We ran SevenNet-0 (machine-learned potential) on Ta2NiAu [P4mm] (remark: doubtful: it relaxed to a cell whose proportions differ from the given one's by over 8%; without LO-TO splitting) and found that its highest Γ-point phonon frequency is 184 1/cm. When ordered InP₀.₆Sb₀.₄ [I-4m2, No. 119] is calculated with DFT-r2SCAN (remark: without LO-TO splitting), the highest Γ-point phonon frequency is 305 1/cm. We ran DFT-PBEsol on Au₂NiSr [R3m, No. 160] (remark: without LO-TO splitting) and found that its highest Γ-point phonon frequency is 204 1/cm. When CdRbClBr₂ [P2₁/m, No. 11] (+0.75% (001) biaxial strain) is calculated with DFT-PBEsol (remark: without LO-TO splitting), the highest Γ-point phonon frequency is 253 1/cm. We ran DFT-HSE06 on Pd₃Mg₂Sb [P-3m1, No. 164] (+2.4% biaxial (0001) strain at constant perpendicular cell length) (remark: without LO-TO splitting) and found that its highest Γ-point phonon frequency is 243 1/cm. We ran DFT-PBEsol on hcp nickel (applied [1-100]–[11-20] shear of +3%) (remark: without LO-TO splitting) and found that its highest Γ-point phonon frequency is 307 1/cm. When zinc-blende gallium mononitride is calculated with DFT-PBEsol (remark: without LO-TO splitting), the highest Γ-point phonon frequency is 534 1/cm. Experimentally, it has a highest zone-centre phonon of 552 cm⁻¹. When barium dioxide [Cmcm, No. 63] (-1.2% strain applied along the [010] axis) is calculated with GAM (remark: doubtful: it relaxed to a cell whose proportions differ from the given one's by over 8%; without LO-TO splitting), the highest Γ-point phonon frequency is 833 1/cm. When unstrained BaO2 (I4/mmm) is measured, the highest zone-centre phonon is 843 cm⁻¹ (powder, Raman). When ordered In₀.₅Ga₀.₅P₀.₅As₀.₅ [R3m, No. 160] (-4.5% biaxial (0001) strain at constant perpendicular cell length) is calculated with DFT-HSE06 (remark: without LO-TO splitting), the highest Γ-point phonon frequency is 397 1/cm. We ran DFT (LDA) on L12 SnNi₃ [Pm-3m, No. 221] (remark: without LO-TO splitting) and found that its highest Γ-point phonon frequency is 271 1/cm. We ran DFT-PBEsol on CuNa₄KO₂Se [P4/mmm, No. 123] (+1.5% strain applied along the [001] axis) (remark: without LO-TO splitting) and found that its highest Γ-point phonon frequency is 637 1/cm. We ran DFT-PBEsol on Cr4N [Cmmm] (remark: doubtful: it relaxed to a cell whose proportions differ from the given one's by over 8%; without LO-TO splitting) and found that its highest Γ-point phonon frequency is 659 1/cm. When ordered Cs₀.₅Li₀.₅CuBr₂ [I222, No. 23] (-1% strain applied along the [100] axis) is calculated with DFT-r2SCAN (remark: without LO-TO splitting), the highest Γ-point phonon frequency is 308 1/cm. When ZnSrTeO₅ [C2/c, No. 15] is calculated with DFT-r2SCAN (remark: without LO-TO splitting), the highest Γ-point phonon frequency is 792 1/cm. We ran DFT-PBEsol on LaCuSe2 [Pmma] (remark: without LO-TO splitting) and found that its highest Γ-point phonon frequency is 305 1/cm. When SnAlAgTe₄ [I-4, No. 82] is calculated with PET-OMat-S+D3(BJ) (machine-learned potential) (remark: without LO-TO splitting), the highest Γ-point phonon frequency is 312 1/cm.